| formula | space group | functional | atomic volume [Å^3/atom] | lab value |
|---|---|---|---|---|
| ordered Hg₀.₂₅Cd₀.₇₅ClF | P3̄m1, #164 | HSE06+D3 | 18.8 | - |
| intermetallic PaPt | Cmcm, #63 | r²SCAN | 22.4 | - |
| LaVO₃ (lanthanum vanadium oxide) | Pnma, #62 | r²SCAN | 12.0 | volume = 12.11 Å³/atom (diffraction) |
| Ca₂Ta₂O₇ (calcium tantalum oxide) | P2₁, #4 | r²SCAN | 12.8 | Ca2Ta2O7 (Fd-3m): volume = 12.67 Å³/atom (diffraction) |
| YNiGe (yttrium nickel germanide) | P6₃/mmc, #194 | r²SCAN | 18.6 | - |
| cubic SrTiO₃ | Pm3̄m, #221 | r²SCAN | 11.9 | volume = 11.91 Å³/atom (diffraction) |
| La4C5 | Pbam | r²SCAN | 19.8 | - |
| Tl₃NdSe₃ (thallium neodymium selenide) | P2₁/m, #11 | r2SCAN+rVV10 | 33.0 | - |